tetragonal SnInAg₂ (P4/mmm, No. 123) by WC → average DOS within approximately ±0.2 eV of the Fermi level 0.327 states/eV per atom, average band velocity magnitude at EF 11.57 10⁵ m/s
cubic AgPt₇ (Fm3̄m, No. 225) by GGA-PBE → average DOS within approximately ±0.2 eV of the Fermi level 1.312 states/eV per atom
cinnabar (HgS) (P3₂21, No. 154), (101̄0) in-plane biaxial strain of -0.75% by GW (G0W0 from PBE) → theoretical band gap Eg 1.92 eV; vs lab value: unstrained HgS (P3221): band gap = 2.0 eV
NbCr3C4 (C2/m), no spin by r²SCAN → average DOS within approximately ±0.4 eV of the Fermi level 0.870 states/eV per atom